At the HSE06 hybrid DFT level, TaRh5 (Cmmm) (+1% biaxial strain in the (010) plane) shows a calculated band gap of 0.00 eV.
At the r2SCAN meta-GGA level, double perovskite YbNaCs₂Cl₆ (remark: doubtful: two programs disagree under PBEsol; 4f levels left out) shows a calculated band gap of 5.99 eV. Experimentally, YbNaCs2Cl6 (Fm-3m) has an optical gap of 4.12 eV (nanostructure, UV-vis absorption).
At the r2SCAN meta-GGA level, AlMg₂Si₂ (Immm, No. 71) (+0.8% uniaxial strain along [010]) shows a calculated band gap of 0.00 eV.
According to PBEsol+DMFT, A15 Nb₃Si (+1.2% biaxial strain in the (111) plane) has a calculated band gap of 0.00 eV. As measured, unstrained Nb3Si (A15, Pm-3n) has a band gap of 0 eV (a metal, no gap).